DFT results

BiAg4 [#12] by r2SCAN+SOC -> V/N 20.0 Å³/atom
LaLi2KBr6 [#146] by r2SCAN -> V/N 30.4 Å³/atom
Cu2KRbC4 [#115], at 2 GPa by HSE06 -> V/N 22.2 Å³/atom
KRbCs4As2 [#189] by HSE06 -> V/N 46.0 Å³/atom
ScNi2Pt2Au [Imm2], +1.6% biaxial strain in the (001) plane by r2SCAN -> V/N 15.2 Å³/atom
Be2Zn3S3Te2 [R3m] by PET-OMat-S+D3(BJ) (machine-learned potential) -> V/N 20.4 Å³/atom
In2MgS4 [#186], +1% uniaxial strain along [1-100] by r2SCAN+D3(BJ) -> V/N 23.3 Å³/atom [measured: unstrained In2MgS4 (Fd-3m): volume = 21.80 Å³/atom (diffraction)]
Zr2CaBaO6 [#123] by SevenNet-0 (machine-learned potential) -> V/N 14.9 Å³/atom